{"compound": "Zn4HfGeSi2N8", "space_group": "P1", "method": "GGA-PBE", "calculated density [g/cm3]": 6.074, "mean distance to the closest neighbouring atom [Å]": 1.867, "lattice parameter a [Å]": 5.213, "unit-cell edge length b [Å]": 5.503, "cell length c [Å]": 6.489, "average distance from the Hf site to its 4 nearest neighbors [Å]": 2.039}
{"compound": "MgB2Br8", "space_group": "P-3m1", "system": "at 2 GPa", "method": "PBE+D3(BJ)", "calculated density [g/cm3]": 4.188, "mean distance to the closest neighbouring atom [Å]": 2.066, "min. Br–1NN distance [Å]": 1.941, "maximum distance from Br to its first-shell neighbors [Å]": 2.052, "volume change [%]": -18.39}
{"compound": "InGaSb2", "space_group": "P1", "system": "ordered Cm structure with 58% unlike-atom pairs", "lab value": "Ga0.5In0.5Sb (alloy, F-43m): band gap = 0.34 eV", "method": "revPBE", "computed band gap E_g [eV]": 0.0}
{"compound": "2H-tin disulfide", "lab value": "band gap = 2.1 eV (berndtite)", "method": "GW (G₀W₀@PBE)", "computed band gap E_g [eV]": 2.0}
{"compound": "SrZn2N2", "space_group": "P-3m1", "method": "GGA-PBEsol", "E_f [eV/atom]": -0.4}
{"compound": "InGa3As2Sb2", "space_group": "Amm2", "system": "+4.5% biaxial strain parallel to (010)", "method": "HSE", "remark": "doubtful: the step to a band edge, which was taken from another method's bands, may not hold here", "computed band gap E_g [eV]": 0.0}
{"compound": "YPb3", "space_group": "Pm-3m", "lab value": "formation enthalpy = -112.1 kJ/mol (direct isoperibol calorimetry)", "method": "GGA-PBEsol", "E_f [eV/atom]": -0.4}
{"compound": "TiNbSi4", "space_group": "F222", "system": "uniaxially strained by +1.5% along [001], zero transverse strain", "method": "GGA-PBEsol", "mean distance to the closest neighbouring atom [Å]": 2.560, "min. Nb–1NN distance [Å]": 2.600, "maximum distance from Nb to its first-shell neighbors [Å]": 2.792}
{"compound": "W3GeSi5", "space_group": "Cm", "method": "PET-MAD-S 1.6 (machine-learned potential)", "remark": "without LO-TO splitting", "highest Γ-point phonon frequency [1/cm]": 435}
{"compound": "CoNiAl2", "space_group": "P4/mmm", "method": "GGA-PBEsol", "average DOS within approximately ±0.2 eV of the Fermi level [states/eV per atom]": 0.567, "average band velocity magnitude at E_F [10⁵ m/s]": 3.842}
{"compound": "EuFe2As2 (europium iron arsenide)", "space_group": "I4/mmm", "method": "GGA-PBE", "remark": "doubtful", "average DOS within approximately ±0.2 eV of the Fermi level [states/eV per atom]": 0.909, "spin polarisation near the Fermi level [%]": 40.24}
{"compound": "Ag2CuSn", "space_group": "Fm-3m", "method": "r²SCAN", "average DOS within approximately ±0.2 eV of the Fermi level [states/eV per atom]": 0.217, "average band velocity magnitude at E_F [10⁵ m/s]": 12.13}
{"compound": "NaCl-type cesium chloride", "system": "pressure: 1 GPa", "lab value": "CsCl (Fm-3m) at ambient pressure: volume = 43.24 Å³/atom (diffraction)", "method": "PBE+D3(BJ)", "mean atomic volume [A^3/atom]": 40}
{"compound": "Al5InSb6", "space_group": "P31m", "system": "-1% biaxial strain parallel to (0001)", "method": "PET-OMat-S (machine-learned potential)", "energy difference ΔE with respect to the unstrained lattice [meV atom⁻¹]": 2.029, "average in-plane stress (tensile positive) [GPa]": -1.042}
{"compound": "SnGe", "space_group": "F-43m", "system": "-3% biaxial strain in the (001) plane", "method": "PET-OMAD-S (machine-learned potential)", "mean atomic volume [A^3/atom]": 28}
{"compound": "Pb2TiSnO6", "space_group": "Fm-3m", "method": "LDA", "m_h* (harmonic average over directions) [m_e]": 0.509}
{"compound": "In2Al5P2As5", "space_group": "R3m", "method": "PET-MAD-S 1.6 (machine-learned potential)", "mean atomic volume [A^3/atom]": 24}
{"compound": "PbBrI", "system": "two-dimensional crystal", "method": "GGA-PBEsol", "remark": "doubtful", "conduction band minimum below the vacuum level [eV]": 3.9}
{"compound": "Pb2ZrTiO6", "space_group": "Amm2", "method": "r²SCAN+rVV10", "m_h* (harmonic average over directions) [m_e]": 0.611}
{"compound": "CaTl2Si2", "space_group": "P4mm", "system": "+1% biaxial strain parallel to (110)", "method": "GGA-PBEsol", "lattice parameter a [Å]": 4.494, "cell length c [Å]": 7.165, "calculated density [g/cm3]": 5.796, "mean distance to the closest neighbouring atom [Å]": 2.842, "min. Si–1NN distance [Å]": 2.751, "maximum distance from Si to its first-shell neighbors [Å]": 3.268}
{"compound": "GeSi2O6", "space_group": "C222", "system": "+0.8% uniaxial deformation along [001]", "method": "rigid-ion Morse (force field)", "energy difference ΔE with respect to the unstrained lattice [meV atom⁻¹]": 0.260, "σ (uniaxial, tension positive) [GPa]": 0.711}
{"compound": "3C-silicon carbide", "space_group": "F-43m", "system": "-0.5% uniaxial deformation along [001]", "lab value": "unstrained SiC (cubic, F-43m): electron mass = 0.345 m_e (average mass at X valley)", "method": "LDA", "remark": "doubtful: the result may have an error that comes from the set-up or the analysis", "electron effective mass m* [m_e]": 0.30}
{"compound": "PtS2 (platinum disulfide)", "space_group": "P-3m1", "system": "+3% uniaxial deformation along [1-100]", "lab value": "unstrained PtS2 (CdI2 type, P-3m1): a = 3.537 Å; unstrained PtS2 (hexagonal, P-3m1): density = 7.66 g/cm³ (powder)", "method": "PBE+D3(BJ)", "lattice parameter a [Å]": 3.652, "cell length c [Å]": 4.603, "calculated density [g/cm3]": 8.256, "mean distance to the closest neighbouring atom [Å]": 2.394, "min. Pt–1NN distance [Å]": 2.394, "maximum distance from Pt to its first-shell neighbors [Å]": 2.418}
{"compound": "B4 magnesium selenide", "lab value": "MgSe (rock salt, Fm-3m): melting point = 1560 K", "method": "r²SCAN", "elastic constant C33 [GPa]": 77.85, "elastic constant C44 [GPa]": 16.19, "melting temperature [K]": 1681, "ν_H": 0.344, "isotropic aggregate V_P [km/s]": 4.751, "shear sound speed (polycrystalline) [km/s]": 2.318}